Calculated properties

[SevenNet-0+D3(BJ) (machine-learned potential)] Bi2Te2Se (R-3m) (remark: without LO-TO splitting): maximum zone-center phonon frequency (no LO-TO splitting) = 146 cm^-1; vs measured: highest zone-centre phonon 157.7 cm⁻¹ (8 K, Raman scattering)
[MEAM (force field)] hcp nickel, +0.8% [1-100] uniaxial strain (remark: without LO-TO splitting): maximum zone-center phonon frequency (no LO-TO splitting) = 308 cm^-1
[DFT-PBE] wurtzite aluminium antimonide, ε_biax = -2.4% in the (11-20) plane (remark: without LO-TO splitting): maximum zone-center phonon frequency (no LO-TO splitting) = 327 cm^-1; vs measured: unstrained AlSb (F-43m): highest zone-centre phonon 319 cm⁻¹ (infrared reststrahlen reflectivity)
[SevenNet-0+D3(BJ) (machine-learned potential)] ordered In0.5Al0.5As0.5Sb0.5 (Pmm2), ε_biax = -0.75% in the (100) plane (remark: without LO-TO splitting): maximum zone-center phonon frequency (no LO-TO splitting) = 311 cm^-1
[DFT-PBE] KLiTe (P4/nmm) (remark: without LO-TO splitting): maximum zone-center phonon frequency (no LO-TO splitting) = 325 cm^-1
[DFT-PBEsol] Ga (Cmce), -2.4% uniaxial strain along [010] (remark: without LO-TO splitting): maximum zone-center phonon frequency (no LO-TO splitting) = 238 cm^-1; vs measured: unstrained Ga (Cmce): highest zone-centre phonon 246 cm⁻¹ (Raman scattering)
[DFT (LDA)] TaS2 (tantalum disulphide), 2D slab, biaxial in-plane strain ε = +0.8% (remark: without LO-TO splitting): maximum zone-center phonon frequency (no LO-TO splitting) = 375 cm^-1
[DFT (LDA)] SnPb3Se4 (Pm-3m) (remark: without LO-TO splitting): maximum zone-center phonon frequency (no LO-TO splitting) = 102 cm^-1
[PBE+D3(BJ)] alpha-SnO (P4/nmm), +0.8% uniaxial strain along [001] (remark: without LO-TO splitting): maximum zone-center phonon frequency (no LO-TO splitting) = 452 cm^-1
[DFT-r2SCAN] YSc2InN4 (I4/mmm), +2.25% [110]/[001] shear strain (remark: without LO-TO splitting): maximum zone-center phonon frequency (no LO-TO splitting) = 541 cm^-1
[DFT-PBE] SnHfSi2O8 (Cmmm) (remark: without LO-TO splitting): maximum zone-center phonon frequency (no LO-TO splitting) = 824 cm^-1
[GFN1-xTB (tight binding)] CSi7 (Amm2) (remark: without LO-TO splitting): maximum zone-center phonon frequency (no LO-TO splitting) = 509 cm^-1
[MEAM (force field)] Mn3Fe5 (Im-3m) (remark: without LO-TO splitting): maximum zone-center phonon frequency (no LO-TO splitting) = 269 cm^-1
[DFT-r2SCAN] wurtzite GaP (P63mc), +2% biaxial strain in the (10-10) plane (remark: without LO-TO splitting): maximum zone-center phonon frequency (no LO-TO splitting) = 362 cm^-1; vs measured: unstrained GaP (zinc blende, F-43m): highest zone-centre phonon 367 cm⁻¹ (Raman spectroscopy)
[PET-OMAD-S (machine-learned potential)] NaMgBi (P4/nmm) (remark: without LO-TO splitting): maximum zone-center phonon frequency (no LO-TO splitting) = 251 cm^-1
[DFT (LDA)] BaSrO2 (R-3m), +2.25% shear strain between [0001] and [11-20] (remark: without LO-TO splitting): maximum zone-center phonon frequency (no LO-TO splitting) = 415 cm^-1
[PET-MAD-S 1.6+D3(BJ) (machine-learned potential)] AlBNAs (P-6m2) (remark: without LO-TO splitting): maximum zone-center phonon frequency (no LO-TO splitting) = 959 cm^-1
[MACE-MPA-0 (machine-learned potential)] HgAl5 (P2/m) (remark: without LO-TO splitting): maximum zone-center phonon frequency (no LO-TO splitting) = 238 cm^-1
[MEAM (force field)] MnNi (P-6m2) (remark: not the ground state; without LO-TO splitting): maximum zone-center phonon frequency (no LO-TO splitting) = 251 cm^-1
[MACE-MPA-0 (machine-learned potential)] RuFeTe4 (P2/m), +2% [010] uniaxial strain (remark: without LO-TO splitting): maximum zone-center phonon frequency (no LO-TO splitting) = 237 cm^-1
[MACE-MPA-0 (machine-learned potential)] ErNbO4 (erbium orthoniobate) (Cmmm) (remark: without LO-TO splitting): maximum zone-center phonon frequency (no LO-TO splitting) = 743 cm^-1
[DFT-PBEsol] SnSi2Ge3 (Imm2), +1% [001] uniaxial strain (remark: without LO-TO splitting): maximum zone-center phonon frequency (no LO-TO splitting) = 398 cm^-1
[DFT-PBEsol] InBNP (P3m1) (remark: without LO-TO splitting): maximum zone-center phonon frequency (no LO-TO splitting) = 927 cm^-1
[revPBE+D3(BJ)] oldhamite (calcium monosulfide) (remark: without LO-TO splitting): maximum zone-center phonon frequency (no LO-TO splitting) = 244 cm^-1; vs measured: highest zone-centre phonon 229 cm⁻¹ (single crystal, infrared reflection)
[PET-OMAD-S (machine-learned potential)] La3GeI5 (P-1) (remark: without LO-TO splitting): maximum zone-center phonon frequency (no LO-TO splitting) = 325 cm^-1
[MACE-MPA-0 (machine-learned potential)] Li2MgPb (P63/mmc) (remark: without LO-TO splitting): maximum zone-center phonon frequency (no LO-TO splitting) = 352 cm^-1
[DFT-PBE] CsCl-type caesium auride (Pm-3m), -2.4% [001] uniaxial strain (remark: without LO-TO splitting): maximum zone-center phonon frequency (no LO-TO splitting) = 49 cm^-1
[DFT-r2SCAN] ordered GaTe0.5Se0.5, 2D slab (remark: without LO-TO splitting): maximum zone-center phonon frequency (no LO-TO splitting) = 291 cm^-1
[PBE+D3(BJ)] Ca2H2ClBr (P4mm), ε_biax = -1% in the (001) plane (remark: without LO-TO splitting): maximum zone-center phonon frequency (no LO-TO splitting) = 1044 cm^-1
[DFT (LDA)] Ge3Si (P3m1) (remark: without LO-TO splitting): maximum zone-center phonon frequency (no LO-TO splitting) = 400 cm^-1
[PET-OMAD-S+D3(BJ) (machine-learned potential)] NaPSSe (R3m) (remark: without LO-TO splitting): maximum zone-center phonon frequency (no LO-TO splitting) = 376 cm^-1
[DFT-PBE] C (Fd-3m), +1% biaxial strain in the (001) plane (remark: without LO-TO splitting): maximum zone-center phonon frequency (no LO-TO splitting) = 1275 cm^-1; vs measured: unstrained C (diamond, Fd-3m): highest zone-centre phonon 1332 cm⁻¹ (single crystal, T2g, Raman)